[DFT-PBEsol] RuZr4Si4 [C2/m]: mean atomic volume = 16.8 Å³ per atom
[DFT-r2SCAN] ordered Hf0.5Ti0.5Ag5 [I4/mmm], uniaxial strain ε = +1% along [001]: mean atomic volume = 17.6 Å³ per atom
[SevenNet-l3i5 (machine-learned potential)] AlCu7 [I4/mmm]: mean atomic volume = 12.1 Å³ per atom
[DFT-HSE06] Ta5Zr3N8 [Amm2]: mean atomic volume = 10.9 Å³ per atom
[r²SCAN+D3(BJ)] Sn4TiS4Se6 [P3m1]: mean atomic volume = 24.2 Å³ per atom
[DFT-r2SCAN] ScNaSe2 [P6_3/mmc]: mean atomic volume = 23.3 Å³ per atom
[DFT (LDA)] WCo2Ni [P4/mmm]: mean atomic volume = 11.0 Å³ per atom
[DFT-r2SCAN] V2CSb [P6_3/mmc]: mean atomic volume = 13.5 Å³ per atom
[DFT-HSE06] AlPt2Mn2Ti2Ge [P-4m2]: mean atomic volume = 13.7 Å³ per atom
[MACE-MPA-0 (machine-learned potential)] In3Ga2Sb2As3 [Cm]: mean atomic volume = 29.7 Å³ per atom
[DFT-r2SCAN] CdTlN3O6 [R3]: mean atomic volume = 13.9 Å³ per atom [observed: volume = 14.07 Å³/atom (diffraction)]
[AM05] Pd, -0.75% biaxial strain parallel to (111): mean atomic volume = 14.4 Å³ per atom [observed: unstrained Pd (Fm-3m): volume = 14.75 Å³/atom (diffraction)]